Simulation summary

| Crystal | Space group | Case | Method | Result | experimental value |
|---|---|---|---|---|---|
| strontium selenate | P2_1/c, #14 | - | DD-RSH-CAM with spin-orbit coupling | calculated band gap 8.64 eV | - |
| Ga2Ni2Pt7Zn7(010) | Cmmm, #65 | no spin | DFT-r2SCAN | surface energy 1.62 J/m² | - |
| alpha-TeO2 | P41212 | - | DFT-r2SCAN | density 5.86 g/cm³; energy above competing phases -63 meV/atom; cohesive energy 3.71 eV/atom | density = 5.9 g/cm³ (paratellurite, single crystal, 293 K), cohesive energy = 3.57 eV per atom (heats of formation) |
| NaMgAuSnO4 | P21/c | - | DD-r2SCANH with spin-orbit coupling | excess of the least direct gap over the band gap by DD-r2SCANH 0.01 eV | - |
| AlCo3Ta2(11-22) | P6_3/mmc, #194 | - | DFT-r2SCAN | surface energy 2.64 J/m² | - |
| AlBBeO7Y2 | P2_1, #4 | - | an estimate of Ce³⁺'s light (PBEsol ΔSCF and a learned potential's force constants, scaled to measurement) | estimated energy of Ce³⁺'s 5d-4f emission 3.03 eV | - |
| Mo3Pd2 | I4/mmm | (001) surface | DFT-r2SCAN | work function 4.74 eV | - |
| rubidium disulfide | P-62m, #189 | - | r2SCAN+rVV10 | calculated least direct gap 2.00 eV | - |
| Ti4SiB6 | P-6m2 | - | DFT-r2SCAN | net moment 0.00 μB per atom | - |
| Na3CuMo2O8 | C2/m | - | DFT-r2SCAN | density 4.08 g/cm³; cohesive energy 4.94 eV/atom | - |
| B6AsP5 | C222 | - | DFT-r2SCAN | calculated band gap 1.36 eV | - |
| I3InMg | Cmcm, #63 | - | DFT-r2SCAN | volume 36.3 Å³ per atom | - |